Relaxed structures from a DFT study of Hf on La's site in La2O3 (Ia-3)

They can include metastable forms and reference structures, such as a clean host or a free molecule. Learned potentials proposed many of the starting structures, and made any amorphous part.

A periodic cell (HfLa31O48, charge +1), relaxed in HSE06:
80
Lattice="0 0 -11.3787 0 11.3787 0 11.3787 0 0" pbc="T T T"
La 8.575 2.442 -11.358
La 2.831 3.171 -11.332
O 9.964 10.024 -10.465
O 4.151 1.474 -10.219
O 7.303 4.207 -10.225
O 1.576 7.217 -10.233
O 10.462 1.412 -10.028
O 1.352 10.462 -9.968
O 1.161 4.154 -9.906
O 6.861 7.286 -9.935
O 4.455 9.805 -9.931
O 7.217 1.148 -9.805
O 4.227 4.526 -9.791
O 9.927 6.919 -9.81
La 5.716 2.854 -8.868
La 0.02 8.576 -8.94
La 8.935 11.354 -8.58
La 3.169 0.048 -8.548
La 2.512 5.716 -8.524
La 8.211 5.705 -8.542
La 0.049 2.832 -8.212
La 5.675 8.543 -8.215
O 9.932 4.513 -7.291
O 4.221 6.867 -7.265
O 7.171 10.224 -7.306
O 1.474 1.162 -7.227
O 4.524 1.59 -7.154
O 6.864 4.118 -7.162
O 1.155 7.306 -7.175
O 10.231 9.803 -7.219
O 9.805 1.451 -6.925
O 1.588 4.227 -6.854
O 7.258 7.158 -6.868
O 4.089 9.931 -6.866
La 5.687 0.002 -5.691
La 11.377 0 -5.69
La 2.856 2.513 -5.663
La 8.538 3.167 -5.707
La 5.687 5.687 -5.691
La 11.377 5.691 -5.692
La 2.837 8.21 -5.677
La 8.523 8.863 -5.722
O 7.288 1.445 -4.517
O 4.115 4.22 -4.514
O 9.786 7.151 -4.527
O 1.571 9.926 -4.46
O 1.146 1.578 -4.163
O 10.222 4.072 -4.21
O 4.512 7.261 -4.223
O 6.852 9.788 -4.231
O 9.902 10.214 -4.155
O 4.205 1.156 -4.074
O 7.158 4.513 -4.12
O 1.446 6.863 -4.091
La 5.704 2.837 -3.173
La 11.33 8.545 -3.172
La 8.865 5.66 -2.858
La 2.439 0.022 -2.805
La 3.169 5.675 -2.839
La 8.208 11.331 -2.835
La 5.66 8.523 -2.516
La 11.353 2.803 -2.444
O 1.451 4.456 -1.577
O 7.151 6.853 -1.593
O 4.161 10.232 -1.579
O 6.92 1.573 -1.454
O 10.213 7.227 -1.477
O 10.024 0.915 -1.416
O 4.513 4.087 -1.45
O 0.915 9.965 -1.357
O 4.073 7.173 -1.158
O 7.224 9.903 -1.166
O 9.801 4.162 -1.149
O 1.411 1.353 -0.918
La 5.69 -0.001 -0.001
Hf 11.376 0.001 -0.003
La 0.001 5.689 -0.005
La 5.687 5.688 -0.006
La 8.543 8.211 -0.049
La 2.8 8.937 -0.027

A periodic cell (HfLa31O48, net moment 1 μB), relaxed in HSE06:
80
Lattice="0 0 -11.3787 0 11.3787 0 11.3787 0 0" pbc="T T T"
La 5.672 0.004 -11.368
La 8.569 2.449 -11.36
La 11.374 5.709 -11.37
La 2.825 3.166 -11.338
O 9.971 10.04 -10.473
O 4.135 1.474 -10.232
O 7.296 4.209 -10.227
O 1.583 7.231 -10.235
O 10.451 1.425 -10.044
O 1.361 10.516 -10.032
O 1.157 4.157 -9.916
O 6.864 7.288 -9.935
O 4.448 9.795 -9.919
O 7.2 1.154 -9.803
O 4.221 4.522 -9.797
O 9.924 6.906 -9.804
La 5.689 2.844 -8.867
La 0.081 8.632 -8.879
La 8.92 11.351 -8.585
La 2.498 5.713 -8.524
La 8.208 5.707 -8.543
La 3.117 11.365 -8.485
La 0.038 2.837 -8.218
La 5.677 8.552 -8.203
O 9.914 4.505 -7.288
O 4.202 6.875 -7.28
O 7.172 10.238 -7.307
O 1.48 1.246 -7.241
O 6.852 4.109 -7.16
O 1.103 7.202 -7.179
O 10.149 9.774 -7.236
O 4.522 1.587 -7.14
O 9.803 1.441 -6.953
O 1.586 4.227 -6.85
O 7.251 7.154 -6.866
O 4.195 9.925 -6.817
La 0.07 11.306 -5.769
La 5.699 0.007 -5.685
La 2.852 2.526 -5.663
La 8.541 3.156 -5.71
La 5.67 5.705 -5.693
La 11.372 5.68 -5.689
La 2.778 8.264 -5.746
La 8.519 8.864 -5.718
O 7.304 1.458 -4.502
O 4.112 4.237 -4.51
O 9.772 7.143 -4.517
O 1.591 9.918 -4.395
O 1.167 1.578 -4.172
O 10.204 4.062 -4.204
O 4.519 7.277 -4.226
O 6.865 9.797 -4.213
O 9.915 10.197 -4.167
O 4.218 1.173 -4.061
O 7.15 4.523 -4.123
O 1.433 6.867 -4.099
La 5.705 2.848 -3.165
La 11.332 8.549 -3.166
La 3.161 5.703 -2.853
La 8.857 5.66 -2.854
La 2.439 0.035 -2.802
La 8.226 11.336 -2.838
La 11.347 2.8 -2.46
La 5.654 8.534 -2.517
O 1.445 4.466 -1.59
O 7.146 6.857 -1.591
O 4.162 10.24 -1.57
O 6.915 1.579 -1.45
O 4.513 4.099 -1.451
O 10.206 7.232 -1.47
O 10.014 0.931 -1.429
O 0.895 9.976 -1.365
O 4.069 7.181 -1.158
O 7.233 9.91 -1.158
O 9.795 4.167 -1.146
O 1.398 1.371 -0.937
Hf 11.373 0.008 -0.01
La 5.683 5.695 -0.001
La 8.557 8.215 -0.027
La 2.791 8.95 -0.027

A periodic cell (HfLa31O48, charge -1), relaxed in HSE06:
80
Lattice="0 0 -11.3787 0 11.3787 0 11.3787 0 0" pbc="T T T"
La 8.556 8.247 -11.376
La 2.75 3.117 -11.245
Hf 0.304 0.307 -11.074
O 4.251 1.493 -10.26
O 7.286 4.235 -10.223
O 1.577 7.215 -10.217
O 9.817 9.922 -10.177
O 10.322 1.434 -10.031
O 1.119 4.253 -9.886
O 6.841 7.304 -9.924
O 4.472 9.829 -9.921
O 1.344 10.325 -9.948
O 7.214 1.162 -9.8
O 4.204 4.523 -9.773
O 9.914 6.883 -9.801
La 5.725 2.856 -8.881
La 11.357 8.567 -8.914
La 3.116 0.134 -8.629
La 8.887 11.339 -8.55
La 2.498 5.728 -8.523
La 8.204 5.707 -8.537
La 0.134 2.75 -8.262
La 5.652 8.566 -8.201
O 9.912 4.563 -7.281
O 4.226 6.868 -7.258
O 7.152 10.217 -7.282
O 4.522 1.605 -7.174
O 6.866 4.12 -7.154
O 1.493 1.12 -7.127
O 1.155 7.287 -7.144
O 10.225 9.788 -7.136
O 9.828 1.459 -6.906
O 1.605 4.206 -6.856
O 7.258 7.164 -6.847
O 4.098 9.912 -6.816
La 2.856 2.499 -5.652
La 8.564 3.178 -5.728
La 5.691 5.69 -5.688
La 11.374 5.681 -5.704
La 2.841 8.206 -5.672
La 8.529 8.862 -5.686
La 5.675 11.375 -5.698
La 11.375 11.377 -5.667
O 7.305 1.455 -4.536
O 4.12 4.226 -4.512
O 9.788 7.148 -4.528
O 1.577 9.915 -4.497
O 1.161 1.578 -4.164
O 10.217 4.094 -4.228
O 4.532 7.259 -4.216
O 6.851 9.789 -4.23
O 4.235 1.155 -4.093
O 7.163 4.531 -4.119
O 1.455 6.842 -4.075
O 9.913 10.207 -4.098
La 5.705 2.84 -3.174
La 0.003 8.555 -3.132
La 8.247 0.003 -2.821
La 3.177 5.652 -2.814
La 8.864 5.691 -2.85
La 2.466 11.358 -2.812
La 11.341 2.828 -2.491
La 5.692 8.53 -2.516
O 9.925 1.2 -1.556
O 1.458 4.473 -1.55
O 7.148 6.85 -1.591
O 4.243 10.226 -1.59
O 6.883 1.579 -1.464
O 4.563 4.099 -1.468
O 10.205 7.28 -1.466
O 1.203 9.817 -1.46
O 9.789 4.241 -1.153
O 4.096 7.151 -1.162
O 7.28 9.913 -1.172
O 1.434 1.346 -1.055
La 8.566 2.466 -0.02
La 5.68 5.675 -0.004
La 11.376 5.713 -0.004
La 2.827 8.888 -0.041
La 5.712 11.377 -0.002

A periodic cell (HfLa31O48, charge +1), relaxed in DD-RSH-CAM:
80
Lattice="0 0 -11.3787 0 11.3787 0 11.3787 0 0" pbc="T T T"
La 8.575 2.435 -11.359
La 2.83 3.174 -11.33
O 9.973 10.028 -10.466
O 4.154 1.475 -10.217
O 7.301 4.206 -10.222
O 1.573 7.219 -10.231
O 10.463 1.404 -10.032
O 1.348 10.463 -9.976
O 1.165 4.156 -9.906
O 6.864 7.283 -9.935
O 4.451 9.808 -9.931
O 7.218 1.151 -9.808
O 4.226 4.522 -9.793
O 9.926 6.923 -9.814
La 5.716 2.854 -8.872
La 0.019 8.576 -8.946
La 8.941 11.356 -8.581
La 3.172 0.05 -8.55
La 2.507 5.717 -8.525
La 8.206 5.704 -8.542
La 0.05 2.832 -8.209
La 5.675 8.543 -8.21
O 9.932 4.51 -7.289
O 4.221 6.869 -7.262
O 7.172 10.221 -7.303
O 1.474 1.165 -7.225
O 4.521 1.587 -7.155
O 6.866 4.121 -7.162
O 1.158 7.303 -7.176
O 10.229 9.807 -7.221
O 9.808 1.451 -6.929
O 1.586 4.226 -6.857
O 7.255 7.158 -6.87
O 4.091 9.932 -6.87
La -0.001 0 -5.69
La 5.687 0.002 -5.691
La 2.856 2.508 -5.663
La 8.538 3.172 -5.707
La 5.686 5.687 -5.691
La 11.377 5.691 -5.692
La 2.837 8.205 -5.677
La 8.523 8.868 -5.722
O 7.286 1.445 -4.514
O 4.117 4.22 -4.512
O 9.789 7.151 -4.524
O 1.569 9.926 -4.456
O 1.149 1.575 -4.161
O 10.219 4.075 -4.209
O 4.51 7.259 -4.223
O 6.856 9.791 -4.23
O 9.901 10.211 -4.157
O 4.204 1.158 -4.077
O 7.158 4.511 -4.122
O 1.446 6.866 -4.094
La 5.704 2.837 -3.179
La 11.328 8.545 -3.175
La 8.87 5.66 -2.858
La 2.433 0.02 -2.804
La 3.174 5.676 -2.838
La 8.205 11.329 -2.834
La 5.66 8.523 -2.511
La 11.354 2.802 -2.437
O 1.451 4.452 -1.575
O 7.151 6.856 -1.59
O 4.159 10.229 -1.576
O 6.923 1.57 -1.454
O 10.21 7.224 -1.477
O 10.028 0.914 -1.406
O 4.51 4.089 -1.45
O 0.914 9.974 -1.353
O 9.803 4.16 -1.151
O 4.075 7.174 -1.161
O 7.222 9.903 -1.169
O 1.403 1.349 -0.917
Hf 11.377 0.001 -0.003
La 0.001 5.689 -0.005
La 5.686 5.688 -0.006
La 8.544 8.208 -0.05
La 2.799 8.943 -0.026
La 5.689 11.377 -0.001

A periodic cell (HfLa31O48, net moment 1 μB), relaxed in DD-RSH-CAM:
80
Lattice="0 0 -11.3787 0 11.3787 0 11.3787 0 0" pbc="T T T"
La 5.673 0.004 -11.368
La 8.569 2.443 -11.362
La 11.374 5.709 -11.37
La 2.824 3.171 -11.337
O 9.977 10.043 -10.472
O 4.139 1.476 -10.231
O 7.293 4.208 -10.224
O 1.579 7.233 -10.232
O 10.45 1.418 -10.047
O 1.356 10.515 -10.039
O 1.16 4.16 -9.916
O 6.867 7.285 -9.935
O 4.445 9.799 -9.918
O 7.201 1.157 -9.807
O 4.221 4.52 -9.8
O 9.922 6.907 -9.808
La 5.69 2.844 -8.872
La 0.078 8.632 -8.884
La 8.925 11.353 -8.584
La 2.493 5.713 -8.523
La 8.203 5.706 -8.543
La 3.121 11.368 -8.485
La 0.04 2.837 -8.214
La 5.677 8.552 -8.198
O 9.914 4.503 -7.285
O 4.202 6.877 -7.277
O 7.172 10.235 -7.304
O 1.481 1.252 -7.238
O 6.854 4.111 -7.16
O 1.106 7.199 -7.179
O 10.142 9.777 -7.238
O 4.519 1.585 -7.141
O 9.806 1.442 -6.959
O 1.584 4.228 -6.853
O 7.248 7.154 -6.869
O 4.198 9.925 -6.82
La 0.071 11.305 -5.771
La 5.699 0.006 -5.685
La 2.852 2.522 -5.663
La 8.542 3.161 -5.709
La 5.67 5.705 -5.693
La 11.372 5.681 -5.691
La 2.778 8.258 -5.745
La 8.519 8.869 -5.719
O 7.301 1.458 -4.5
O 4.114 4.237 -4.508
O 9.775 7.143 -4.515
O 1.588 9.917 -4.389
O 1.172 1.577 -4.17
O 10.202 4.065 -4.203
O 4.519 7.273 -4.224
O 6.868 9.8 -4.213
O 9.915 10.191 -4.169
O 4.217 1.175 -4.064
O 7.15 4.521 -4.125
O 1.433 6.869 -4.102
La 5.705 2.847 -3.171
La 11.331 8.549 -3.169
La 3.166 5.704 -2.854
La 8.862 5.66 -2.854
La 2.434 0.033 -2.803
La 8.222 11.335 -2.838
La 11.35 2.801 -2.455
La 5.655 8.534 -2.512
O 1.445 4.462 -1.587
O 7.147 6.86 -1.588
O 4.162 10.237 -1.566
O 6.918 1.575 -1.451
O 4.511 4.102 -1.451
O 10.203 7.229 -1.47
O 10.017 0.931 -1.422
O 0.896 9.983 -1.361
O 4.072 7.182 -1.16
O 7.231 9.91 -1.161
O 9.798 4.165 -1.149
O 1.391 1.367 -0.938
Hf 11.373 0.008 -0.01
La 5.684 5.694 -0.002
La 8.557 8.211 -0.029
La 2.792 8.956 -0.023

A periodic cell (HfLa31O48, charge -1), relaxed in DD-RSH-CAM:
80
Lattice="0 0 -11.3787 0 11.3787 0 11.3787 0 0" pbc="T T T"
La 2.747 3.123 -11.235
Hf 0.313 0.317 -11.065
O 4.249 1.493 -10.258
O 7.277 4.235 -10.216
O 1.572 7.217 -10.214
O 9.808 9.913 -10.152
O 10.325 1.424 -10.035
O 1.34 10.328 -9.958
O 1.12 4.25 -9.887
O 6.846 7.305 -9.923
O 4.462 9.842 -9.913
O 7.216 1.165 -9.805
O 4.199 4.516 -9.778
O 9.917 6.888 -9.806
La 5.724 2.854 -8.891
La 11.356 8.57 -8.918
La 3.121 0.144 -8.631
La 2.487 5.724 -8.525
La 8.203 5.708 -8.54
La 8.887 11.34 -8.547
La 0.143 2.748 -8.256
La 5.648 8.563 -8.196
O 9.902 4.573 -7.268
O 4.219 6.866 -7.256
O 7.149 10.211 -7.28
O 4.515 1.601 -7.18
O 6.866 4.124 -7.159
O 1.492 1.121 -7.129
O 1.162 7.278 -7.145
O 10.222 9.793 -7.133
O 9.841 1.466 -6.915
O 1.601 4.199 -6.863
O 7.255 7.166 -6.852
O 4.112 9.903 -6.807
La 2.854 2.487 -5.654
La 8.563 3.184 -5.73
La 5.691 5.692 -5.687
La 11.374 5.681 -5.706
La 2.839 8.204 -5.671
La 8.53 8.865 -5.681
La 5.673 11.375 -5.697
La 11.377 11.376 -5.669
O 7.305 1.457 -4.532
O 4.124 4.22 -4.513
O 9.792 7.146 -4.526
O 1.572 9.917 -4.493
O 1.164 1.573 -4.162
O 10.212 4.098 -4.229
O 4.527 7.255 -4.214
O 6.853 9.792 -4.231
O 4.235 1.163 -4.101
O 7.165 4.528 -4.124
O 1.457 6.846 -4.075
O 9.915 10.206 -4.101
La 5.709 2.84 -3.175
La -0.001 8.553 -3.139
La 8.241 -0.001 -2.826
La 3.184 5.649 -2.816
La 8.866 5.695 -2.849
La 2.461 11.356 -2.811
La 11.338 2.831 -2.49
La 5.696 8.53 -2.513
O 9.916 1.223 -1.564
O 7.147 6.853 -1.588
O 4.245 10.223 -1.586
O 6.889 1.573 -1.461
O 4.572 4.111 -1.477
O 1.466 4.463 -1.538
O 10.204 7.278 -1.464
O 1.227 9.807 -1.469
O 9.793 4.245 -1.155
O 4.098 7.149 -1.167
O 7.278 9.915 -1.174
O 1.424 1.342 -1.053
La 8.569 2.462 -0.022
La 5.681 5.673 -0.005
La 11.376 5.711 -0.002
La 8.552 8.241 -0.001
La 2.83 8.888 -0.04
La 5.71 11.377 -0.002
